With r²SCAN+rVV10, we obtain for monoclinic Li₂CO₃ [Cm] an incompressibility of 57 GPa. Experimentally, Li2CO3 (C2/c) has a bulk modulus of 31.5 GPa (powder, high-pressure neutron diffraction).

Calculations on cubic NaAcPd₂ [Fm3̄m] with r²SCAN yield a cell volume per atom of 23.6 Å³ per atom.

Calculations on monoclinic LiAg₃Ir₂O₆ [C2/m] with PBE yield a maximum local magnetic moment of 0.45 Bohr magnetons, a volume magnetization μ0M of 0.15 T, an absolute value of the spin polarization at EF of 94 % and an energy advantage of parallel spin alignment over the best alternative arrangement of 6 meV per magnetic atom.

Calculations on cubic LiIrCdH₆ [F4̄3m] with HSE06 yield a computed smallest direct gap of 5.21 eV.

Calculations on CuMnO3 [Pnma] with r²SCAN yield a mass density of 5.51 g/cc, a cohesive energy Ec of 4.55 eV/atom and a D(EF) of 0.296 per eV per atom.

With r²SCAN+U, we obtain for Bi3InO6 [R3] a ΔHf of -1.44 eV/atom.

Calculations on zinc-blende MnSe [F-43m] with PBE yield a cell volume per atom of 24.4 Å³ per atom. Experiment gives it a volume of 24.64 Å³/atom (diffraction).

With r²SCAN, quasi-harmonic to first order, we obtain for monoclinic Ca₄U₂O₉ [Cc] a r²SCAN orientation-averaged coefficient of linear thermal expansion at room temperature of 7.2 ppm/°C, an average linear thermal expansion coefficient from 300 to 1000 K calculated with r2SCAN of 8.3 ppm/°C, a mode-averaged Grüneisen parameter at room temperature calculated with the r²SCAN functional of 1.04 and an isochoric temperature derivative of pressure at room temperature from r2SCAN of 2.39 MPa/K.

With r²SCAN+rVV10, we obtain for Tl2Ag2SiS4 [Fddd] a cell volume per atom of 23.4 Å³ per atom.

With HSE06, we obtain for ZnInAlSe4 [I-4] a computed smallest direct gap of 2.32 eV and a mass density of 4.79 g/cc.

Calculations on tetragonal TaN₂ [I4/mcm] with r²SCAN yield a computed E_gap of 0.00 eV.

Calculations on cubic Ba₂LaSbO₆ [Fm3̄m] with HSE06 yield a computed smallest direct gap of 5.83 eV.